First-principles data

compound  space group  method  modulus of rigidity (G) [GPa]  Young's modulus of elasticity [GPa]  lab value
D03 Fe₃Si  -  DFT (r2SCAN)  50  137  shear modulus 88 GPa (experimental value quoted from Rausch and Kayser), Young's modulus 203.07 GPa
Y₅ZrN₆  C2/m  DFT (r2SCAN)  138  331  -